Calculated properties

SevenNet-l3i5 (machine-learned potential) run on Mg2Cd3Se2Te3 [Imm2], at 2 GPa finished: volume = 31.2 Å³ per atom
PET-MAD-S 1.6 (machine-learned potential) run on cubic Ba2O6SnZr [Fm-3m, cubic] finished: volume = 14.5 Å³ per atom
vdW-DF-cx run on tetragonal Br4Cs2I2SrZn [I4/mmm, tetragonal] finished: volume = 36.5 Å³ per atom
PET-OMAD-S+D3(BJ) (machine-learned potential) run on wurtzite magnesium telluride finished: volume = 32.0 Å³ per atom [experimental value: volume = 33.00 Å³/atom (diffraction)]
PBEsol+D3 run on tetragonal ordered Ga0.5Al0.5N [P4/nmm, tetragonal], under an applied pressure of 10 GPa finished: volume = 8.6 Å³ per atom
SCAN run on vacancy-ordered double perovskite cesium hexachlorotellurate(IV) finished: volume = 32.1 Å³ per atom [experimental value: volume = 31.69 Å³/atom (diffraction)]
hybrid DFT (HSE06) run on monoclinic Al3AsBP3 [Pm, monoclinic] finished: volume = 18.7 Å³ per atom
DFT (r2SCAN) run on orthorhombic BaIS [Immm, orthorhombic] finished: volume = 39.9 Å³ per atom
MACE-MPA-0 (machine-learned potential) run on tetragonal AgAsSc2Se2 [I-4m2, tetragonal], +1% uniaxial strain parallel to [100] finished: volume = 28.8 Å³ per atom
DFT (r2SCAN) run on trigonal Cl6LiRbTe [P312, trigonal] finished: volume = 31.3 Å³ per atom
MEAM (force field) run on L12 MnNi3 [Pm-3m, cubic], +1% uniaxial strain parallel to [001] finished: volume = 11.3 Å³ per atom [experimental value: unstrained MnNi3 (Pm-3m): volume = 11.60 Å³/atom (diffraction)]
r²SCAN+rVV10 run on tetragonal AlBa [I4/mmm, tetragonal] finished: volume = 33.7 Å³ per atom
DFT (r2SCAN) run on rhombohedral Al3As2B2P3 [R3m, rhombohedral] finished: volume = 17.8 Å³ per atom
DFT-PBEsol run on cubic C4Ta3Zr [Pm-3m, cubic] finished: volume = 11.3 Å³ per atom
DFT (r2SCAN) run on tetragonal Al6Co3NiTi2 [I4mm, tetragonal], under an applied pressure of 6 GPa finished: volume = 12.5 Å³ per atom
PET-OMat-S (machine-learned potential) run on tetragonal AgVZr [P4/nmm, tetragonal] finished: volume = 18.1 Å³ per atom